Computed values

According to DFT-LDA, C10H10Br2O2 (#9) has a calculated direct band gap of 1.457 eV.
At the r2SCAN+rVV10 level, YScAlN3 (Imm2) shows a calculated direct band gap of 1.518 eV.
As measured, HfO2 (phase not stated) has a smallest direct gap of 5.9 eV. According to M11, antipolar orthorhombic hafnium(IV) oxide has a calculated direct band gap of 11.98 eV.
According to evGW@r2SCAN, AlGa3S4Br4 (Cm) has a calculated direct band gap of 5.079 eV.
According to HSE, BaZrPbO5 (C2/c) (-1% biaxial strain in the (100) plane) has a calculated direct band gap of 2.877 eV, a strain energy per atom of 2.177 meV atom⁻¹ and a mean biaxial stress (tension positive) of -2.220 GPa.
According to HSE06+D3, C3I3N3 (#167) has a calculated direct band gap of 3.935 eV.
According to HSE, PbZrO3 (Amm2) has a calculated direct band gap of 4.006 eV and a m_h* (harmonic average over directions) of 0.567 m0.
According to M05-2X, Rb3Na6SbAs2O12 (I222) has a calculated direct band gap of 8.084 eV.
According to HSE, ZnSiSbP (#24) has a calculated direct band gap of 1.110 eV and a m_h* (harmonic average over directions) of 0.205 m0.
According to HSE, sodium ytterbium selenide (NaYbSe2) (#194) (remark: 4f levels left out) has a calculated direct band gap of 3.460 eV.
When unstrained Ag3PS4 (Pmn21) is measured, the band gap is 2.43 eV (powder, diffuse reflectance). According to evGW@r2SCAN, silver orthothiophosphate (Ag3PS4) (#121) (biaxially strained by -1% in the (001) plane) has a calculated direct band gap of 2.744 eV.
According to HSE, cesium rubidium palladium hydride (CsRb3Pd2H8) (#81) has a calculated direct band gap of 4.277 eV.
According to HSE, Al7P2As3Bi2 (#160) has a calculated direct band gap of 0.402 eV.
According to r2SCAN+D3(BJ)-ATM, C2N2O6S2 (#15) (at p = 3 GPa) has a calculated direct band gap of 4.133 eV.
At the r2SCAN+SOC level, gallium aluminum antimonide (GaAlSb2) (#156) shows a calculated direct band gap of 0.379 eV.
At the vdW-DF2 level, PbCd2SSe2 (Imm2) shows a calculated direct band gap of 0.933 eV.
According to GW (G0W0 from PBEsol), ZrGe2Si3N8 (Cc) has a calculated direct band gap of 4.409 eV.
According to HSE, InAlO3 (R3c) (-1% biaxial strain in the (0001) plane) has a calculated direct band gap of 4.237 eV and a m_h* (harmonic average over directions) of 2.357 m0.
At the GW (G0W0 from r2SCAN) level, H2TaNbO6 (#146) shows a calculated direct band gap of 4.117 eV.
According to DFT-LDA, potassium lanthanum yttrium oxide (K2LaYO4) (#10) has a calculated direct band gap of 3.455 eV.
According to DFT-LDA, trigonal GST147 has a calculated direct band gap of 0.218 eV.
According to DSH, lead zirconium oxide (Pb2ZrO4) (#139) (lattice fixed to that of Ba2ZrO4) has a calculated direct band gap of 3.087 eV.
At the WC level, barium strontium oxide (BaSrO2) (#187) ([11-20] axis strained by +2%, remaining dimensions unchanged) shows a calculated direct band gap of 2.809 eV.
At the AM05 level, yttrium gold oxide (YAuO2) (#194) (-1.5% uniaxial deformation along [11-20]) shows a calculated direct band gap of 2.734 eV.